Computed values

r²SCAN, harmonic run on Ti₅CN₄ [I4/m] finished: lowest optical phonon at Γ (negative if imaginary) by r2SCAN = 218 cm⁻¹, highest phonon at Γ without the LO shift by r2SCAN = 655 cm⁻¹, lowest phonon among the waves that double the cell (negative if imaginary) by r2SCAN = 166 cm⁻¹, most imaginary phonon (negative, or 0 if there is none) by r2SCAN = 0 cm⁻¹, top of the phonon spectrum by r2SCAN = 676 cm⁻¹, mean phonon frequency by r2SCAN = 406 cm⁻¹
r²SCAN+rVV10, harmonic run on carbon dioxide (CO₂) [P4₂/mnm] (remark: relaxed again to a volume 8% smaller than its try's) finished: lowest optical phonon at Γ (negative if imaginary) by r2SCAN = 109 cm⁻¹, highest phonon at Γ without the LO shift by r2SCAN = 2366 cm⁻¹, lowest phonon among the waves that double the cell (negative if imaginary) by r2SCAN = 49 cm⁻¹, most imaginary phonon (negative, or 0 if there is none) by r2SCAN = 0 cm⁻¹, top of the phonon spectrum by r2SCAN = 2431 cm⁻¹, mean phonon frequency by r2SCAN = 621 cm⁻¹; vs experiment: CO2 (alpha-CO2 (cubic), Pa-3): highest zone-centre phonon 2344 cm⁻¹ (film, 65 K, infrared transmission spectroscopy)